Simulation summary

LiTlCdO3 [C2/m] was studied in r2SCAN, where its highest zone-centre line's slope with pressure equals 6.16 cm⁻¹ per GPa, its highest zone-centre line's Grüneisen parameter equals 1.39, its highest Raman-active line's slope with pressure equals 6.16 cm⁻¹ per GPa, its least Grüneisen parameter of a zone-centre line above 50 cm⁻¹ equals 0.50, its bulk modulus under hydrostatic pressure equals 107 GPa and its highest vibration at Γ, without the longitudinal shift equals 473 cm⁻¹.

TaBO4 [I41/amd] was studied in r2SCAN, where its highest zone-centre line's slope with pressure equals 4.46 cm⁻¹ per GPa, its highest zone-centre line's Grüneisen parameter equals 1.31, its highest Raman-active line's slope with pressure equals 4.46 cm⁻¹ per GPa, its least Grüneisen parameter of a zone-centre line above 50 cm⁻¹ equals -4.49, its bulk modulus under hydrostatic pressure equals 295 GPa and its highest vibration at Γ, without the longitudinal shift equals 1004 cm⁻¹.

NaNbTeS [R3m] was studied in r2SCAN, where its highest zone-centre line's slope with pressure equals 5.49 cm⁻¹ per GPa, its highest zone-centre line's Grüneisen parameter equals 0.93, its highest Raman-active line's slope with pressure equals 5.49 cm⁻¹ per GPa, its least Grüneisen parameter of a zone-centre line above 50 cm⁻¹ equals 0.74, its bulk modulus under hydrostatic pressure equals 61 GPa and its highest vibration at Γ, without the longitudinal shift equals 359 cm⁻¹.

Within r2SCAN, half-Heusler MgNiSb [F-43m] is found to have a highest zone-centre line's slope with pressure of 5.02 cm⁻¹ per GPa, a highest zone-centre line's Grüneisen parameter of 1.82, a highest Raman-active line's slope with pressure of 5.02 cm⁻¹ per GPa, a least Grüneisen parameter of a zone-centre line above 50 cm⁻¹ of 1.82, a bulk modulus under hydrostatic pressure of 93 GPa and a highest vibration at Γ, without the longitudinal shift of 255 cm⁻¹.

BaHg2Pb2 [I4/mmm] was studied in PBEsol, where its highest zone-centre line's slope with pressure equals 6.28 cm⁻¹ per GPa, its highest zone-centre line's Grüneisen parameter equals 2.09, its highest Raman-active line's slope with pressure equals 6.28 cm⁻¹ per GPa, its least Grüneisen parameter of a zone-centre line above 50 cm⁻¹ equals 1.73, its bulk modulus under hydrostatic pressure equals 43 GPa and its highest vibration at Γ, without the longitudinal shift equals 128 cm⁻¹.

KSrBiO3 [P-3] was studied in r2SCAN, where its highest zone-centre line's slope with pressure equals 4.10 cm⁻¹ per GPa, its highest zone-centre line's Grüneisen parameter equals 0.29, its highest Raman-active line's slope with pressure equals 4.10 cm⁻¹ per GPa, its least Grüneisen parameter of a zone-centre line above 50 cm⁻¹ equals -0.02, its bulk modulus under hydrostatic pressure equals 46 GPa and its highest vibration at Γ, without the longitudinal shift equals 655 cm⁻¹.

Within r2SCAN, CaCuH3 [Pm-3m] is found to have a highest zone-centre line's slope with pressure of 21.91 cm⁻¹ per GPa, a highest zone-centre line's Grüneisen parameter of 1.48, a least Grüneisen parameter of a zone-centre line above 50 cm⁻¹ of 0.78, a bulk modulus under hydrostatic pressure of 81 GPa and a highest vibration at Γ, without the longitudinal shift of 1200 cm⁻¹.

CsBeF3 [Cmc2_1] was studied in r2SCAN, where its highest zone-centre line's slope with pressure equals 15.47 cm⁻¹ per GPa, its highest zone-centre line's Grüneisen parameter equals 0.31, its highest Raman-active line's slope with pressure equals 15.47 cm⁻¹ per GPa, its least Grüneisen parameter of a zone-centre line above 50 cm⁻¹ equals -0.01, its bulk modulus under hydrostatic pressure equals 18 GPa and its highest vibration at Γ, without the longitudinal shift equals 919 cm⁻¹.

In the lab, Li3VO4 (Pmn21) shows a highest zone-centre phonon of 884 cm⁻¹ (powder, infrared absorption). Li3VO4 [P-43m] was studied in r2SCAN, where its highest zone-centre line's slope with pressure equals 3.79 cm⁻¹ per GPa, its highest zone-centre line's Grüneisen parameter equals 0.33, its highest Raman-active line's slope with pressure equals 3.79 cm⁻¹ per GPa, its least Grüneisen parameter of a zone-centre line above 50 cm⁻¹ equals -0.20, its bulk modulus under hydrostatic pressure equals 72 GPa and its highest vibration at Γ, without the longitudinal shift equals 835 cm⁻¹.